Computed values

With PBE activation and segregation energies in a Korhonen-type stress, solute and void model, we obtain for copper alloyed with 0.15% hafnium (Σ5(100) twist GBs, grain size d = 60 nm) a base-10 logarithm of the lifetime in hours of 3.01. With r²SCAN hyperfine tensor, we obtain for the NV⁻ centre with side-site Sn and back-site Ge in (+0.9, +2, −1.6)%-strained 3C-SiC a dipolar hf parameter b (¹³C, C1) of 20.4 MHz. With DFT (r2SCAN), we obtain for the (11-1) surface of Nd3AlTi3O12 (No. 1) a surface energy of 1.27 J/m2. With a calculation of Ce³⁺'s light (PBEsol ΔSCF and a learned potential's force constants), we obtain for YMgSi4N7 (P63) a Ce³⁺ emission bandwidth at 300 K (each of the two bands) of 386 meV. With PySCF (B3LYP, small basis), we obtain for B(i-C3H7)Cl2 (T = 100 °C) an E_TS on oxide of 0.39 eV, a reaction energy E_rxn on the oxide substrate of -0.46 eV and a log₁₀ S (selectivity for oxide) of -4.28. Calculations on V3AsN (No. 63) (compare: mixture) with RPBE yield a RPBE equilibrium volume of 12.25 Å3/atom, an energy of formation E_f at the RPBE level of -0.654 eV/atom and a maximum atomic moment m_max at the RPBE level of 0.00 μ_B. With VASP (HSE06), we obtain for the Si(111) surface with 2/3 ML CH3 and 1/3 ML I at a strain of −1.7% a surface ionization potential of 4.74 eV and an E_ea of 3.75 eV. With r²SCAN-D4, we obtain for Zn ZIF with 2-Cl linkers containing F at the 4,5-positions a calculated density of 1.43 g/cc and a largest cavity diameter of 10.0 Å. Calculations on SrCu (No. 166) with r²SCAN+rVV10 yield a total magnetic moment per atom of 0.00 μB/atom. Calculations on simple hexagonal Sn (spin-restricted) with DFT-PBE yield a calculated density of 6.94 g/cc, a cohesive energy of 3.13 eV/atom and a Fermi-level density of states of 0.51 per eV per atom. As measured, Sn (phase not stated) has a cohesive energy of 301 kJ/mol, or 3.12 eV per atom (atomization enthalpy at 0 K). As measured, Sn (β (white), I41/amd) has a density of 7.31 g/cm³ (293 K). Calculations on the (10-12) surface of SrCuBi (No. 194) with r²SCAN+rVV10 yield a work function φ of 3.50 eV. Calculations on the (10-17) surface of Ac2AsTe (No. 166) with DFT (r2SCAN) yield a surface energy of 0.76 J/m2. With r²SCAN+rVV10, we obtain for half-Heusler LuNiBi (F-43m) a calculated density of 11.64 g/cc, an E_compound − E_competing phases of -90 meV/atom and a cohesive energy of 4.72 eV/atom. Calculations on rock salt BaSe (No. 225) with r²SCAN+rVV10 yield a ΔH_f of -2.40 eV/atom. Measurements on it find a formation enthalpy of -89 kcal/mol, or -1.93 eV/atom (298.15 K). With RPBE with the computational hydrogen electrode, we obtain for Pt/Pd/Ir(111) under −1.5% strain an overpotential for ORR of 0.405 V. Calculations on the (001) surface of Zn2SnS4 (I-4) with r²SCAN+rVV10 yield a surface energy of 0.69 J/m2. With VASP (HSE06 on PBE+U geometries), we obtain for the strontium defect in GaN a defect level (VBM = 0) of 1.078 eV, a log₁₀ of the hole capture rate constant of -7.83 cm³/s, a DLTS peak position of 505 K and a radiative capture coefficient for electrons of 0.0958 10⁻¹³ cm³/s. Calculations on Lu3Ta13Rh4 (No. 123) (spin-restricted) with DFT (r2SCAN) yield a calculated density of 15.23 g/cc, a cohesive energy of 7.27 eV/atom and a Fermi-level density of states of 0.849 per eV per atom. With DFT (r2SCAN), we obtain for the (100) surface of L12 PaIr3 a surface energy of 2.73 J/m2. Calculations on the (001) surface of CsZn2As2 (No. 139) with r²SCAN+rVV10 yield a surface energy of 0.41 J/m2. With VASP (PBEsol), we obtain for Cd-doped InP (5.5×10¹⁶ cm⁻³) under +0.6% strain (remark: the next with an even envelope) a spacing to the next energy level of 24.7 meV. Calculations on LaCu4Al (No. 65) with DFT (r2SCAN) yield a calculated density of 7.17 g/cc, an E_compound − E_competing phases of -4 meV/atom, a cohesive energy of 4.13 eV/atom and a Fermi-level density of states of 0.48 per eV per atom. Calculations on Rh3Ag on Rh(111) at 150 °C and +2% strain with VASP (RPBE) yield a d-band center of -1.54 eV, a lowest ΔE for place exchange with the second layer of 0.76 eV, a ΔE for CO adsorption of -1.73 eV and a ν_C–O (on-top CO) of 2018 cm⁻¹. With DFT-PBE, we obtain for ScRhAs (P-62m) a mean atomic volume of 16.6 Å3/atom. Calculations on Cs3Ir2Br9 (P-3m1) with r²SCAN+rVV10 yield a total magnetic moment per atom of 0.00 μB/atom. Calculations on Ba2CaH6 (No. 189) with DFT (r2SCAN) yield a total magnetic moment per atom of 0.00 μB/atom. Calculations on the (0001) surface of LiPt2 (No. 194) with DFT-PBE yield a surface energy of 0.47 J/m2. Calculations on the (100) surface of FeTiTe (No. 216) (spin-restricted) with r²SCAN+rVV10 yield a work function φ of 3.31 eV. With r²SCAN+rVV10, we obtain for the (0001) surface of Ba3Pt2 (No. 164) a surface energy of 0.29 J/m2. With r²SCAN ΔSCF with a full core hole, we obtain for the H–Si–S–Si–SH dimer configuration under +1% strain a right-atom Si 2p BE shift of 1.18 eV. Calculations on Ag(100) homoepitaxy at 390 K and a deposition rate of 100 ML/s with PBE hop and exchange barriers with kinetic Monte Carlo yield a proportion of atoms entering the seed by place exchange of 0.0 %. With VASP (PBE), we obtain for TiC metal gate on 2.8 nm HfO2 over a 0.6 nm SiO2 interfacial layer (vacant sites: 3 in the O plane, 4 in the contact plane) a gate voltage at threshold of 0.852 V, a log₁₀(J_gate) of -13.2 A/cm², a channel sheet density N_s of 0.0016 10¹²/cm² and a Φ_m,eff of 5.07 eV.